DFT-HSE06 predicts that the (11-20) surface of TlCdSbCl6 [P312] (3.4 Å film) has an ionization potential of 7.20 eV.
DFT-r2SCAN gives the tetragonal K2NaNbSe4 (0 0 1) surface [I-42m, No. 121] (film 10.9 angstroms in thickness) an ionization potential of 5.54 eV.
WC predicts that the chalcopyrite Ga0.5Al0.5As (1 1 0) surface [I-42d, No. 122] (film 18.0 angstroms in thickness) has an ionization potential of 5.12 eV.
DFT-r2SCAN gives the monoclinic Ba2MgB2S6 (1 0 0) surface [C2/m, No. 12] (film 9.9 angstroms in thickness) an ionization potential of 4.38 eV.
DFT-r2SCAN predicts that the (110) surface of K2OsBr6 [C2/m] (11.7 Å film) has an ionization potential of 5.46 eV.
r2SCAN+D3(BJ) gives a sheet of Sb2Se3 [P21/c] (1 layer) an ionization potential of 5.42 eV. In the lab, Sb2Se3 (orthorhombic, Pbnm setting, Pnma) shows an ionisation energy of 5.13 eV ((100) face, XPS valence band edge and secondary electron cut-off).
DFT-PBEsol gives the rhombohedral ordered In0.6Ga0.4P0.2Sb0.8 (11-20) surface [R3m, No. 160] (film 4.4 angstroms in thickness) an ionization potential of 5.00 eV.
DFT-PBEsol gives the (110) surface of SrGeV2O8 [C2/m] (9.2 Å film) an ionization potential of 8.20 eV.
DFT-r2SCAN gives the monoclinic FeSeO (0 1 0) surface [P21/c, No. 14] (film 5.2 angstroms in thickness) (remark: doubtful) an ionization potential of 5.38 eV.
PBEsol+D3(BJ) predicts that an atomically thin sheet of hexagonal SnZnTe2 [P63mc, No. 186] (N = 2 layers) (remark: doubtful) has an ionization potential of 5.70 eV.
DFT-PBEsol gives a (100) film of CsRbCaCl4 (about 8 Å thick, with Sr for the outermost Ca) an ionization potential of 6.08 eV.
GAM gives the (100) surface of KGeNO [Pca21] (11.5 Å film) an ionization potential of 4.52 eV.
DFT-HSE06 gives the monoclinic CsInBr2 (0 0 1) surface [C2/c, No. 15] (film 13.3 angstroms in thickness) an ionization potential of 4.81 eV.
DFT-r2SCAN predicts that the monoclinic Cs2Al2P2S (0 1 0) surface [C2/m, No. 12] (film 9.9 angstroms in thickness) has an ionization potential of 3.77 eV.
DFT-PBEsol predicts that a (0 0 1)-oriented surface of orthorhombic Sn2Se3 (tin sesquiselenide) [Pnma, No. 62] (film 21.4 angstroms in thickness) has an ionization potential of 4.96 eV.
HISS+SOC gives an atomically thin sheet of monoclinic GaBNP [C2/m, No. 12] (1 monolayer) an ionization potential of 6.17 eV.
r2SCAN+D4 gives the trigonal Hg3S2Se (11-20) surface [P3m1, No. 156] (film 6.3 angstroms in thickness) an ionization potential of 5.64 eV.
DFT-PBEsol gives the orthorhombic FrLi2As (0 1 0) surface [Pmmn, No. 59] (film 7.0 angstroms in thickness) an ionization potential of 2.76 eV.
HISS gives the monoclinic Sr5N2S2 (0 1 0) surface [C2/m, No. 12] (film 4.9 angstroms in thickness) an ionization potential of 3.81 eV.
DFT-HSE06 gives the (11-20) surface of CdHg4Se2Te3 [R3m] (9.0 Å film) (remark: doubtful: the cells may differ in a second way, such as a distortion that only some of them made, so their differences needn't come from the stated change) an ionization potential of 5.61 eV.
SCAN predicts that an atomically thin sheet of ε-indium monoselenide (1 monolayer) has an ionization potential of 6.20 eV.
TASK gives a Sb dopant on a Te site in a sheet of ordered MoS0.5SeTe0.5 (dopant: Sb, 25%) (remark: doubtful) an ionization potential of 5.29 eV.
rev-vdW-DF2 predicts that a (100)-oriented slab of Ba2Cu2O3 (thickness t ≈ 13 Å (ordered-cell indices), Sr substitution at the outermost Ba sites) has an ionization potential of 4.11 eV.
HISS+SOC gives the (11-20) surface of CsBr3 [R-3m] (16.0 Å film) an ionization potential of 7.36 eV.
GAM gives a (1 1 0)-oriented surface of tetragonal Al2CO (aluminum monoxycarbide) [I-42d, No. 122] (film 6.2 angstroms in thickness) an ionization potential of 5.15 eV.
DFT-PBEsol gives the (010) surface of TiSi3C4 [Cm] (4.7 Å film) an ionization potential of 4.78 eV.
DFT-PBEsol predicts that the orthorhombic La2TaN3O (1 0 0) surface [Immm, No. 71] (film 4.0 angstroms in thickness) has an ionization potential of 3.03 eV.
r2SCAN+rVV10 predicts that a (11-20)-oriented surface of rhombohedral CsAuF6 (cesium hexafluoroaurate) [R-3m, No. 166] (film 16.1 angstroms in thickness) has an ionization potential of 9.16 eV.
DFT-HSE06 predicts that the (110) surface of Ba2LaRhO6 [Fm-3m] (6.0 Å film) has an ionization potential of 4.48 eV.
DFT-HSE06 gives the trigonal FrRb2Br3 (10-10) surface [P-3m1, No. 164] (film 17.1 angstroms in thickness) an ionization potential of 5.55 eV.
MS1 predicts that the (100) surface of RbIO3 [Pmn21] (12.6 Å film) has an ionization potential of 6.01 eV.
r2SCAN+rVV10 gives the trigonal CeTi2O6 (11-20) surface [P-31m, No. 162] (film 10.1 angstroms in thickness) an ionization potential of 7.35 eV.